| Formula | Space group | experimental value | Functional | Volume [Å³ per atom] |
|---|---|---|---|---|
| SnCoTi | P6_3/mmc, no. 194 | SnCoTi (F-43m): volume = 18.08 Å³/atom (diffraction) | MACE-MPA-0 (machine-learned potential) | 16 |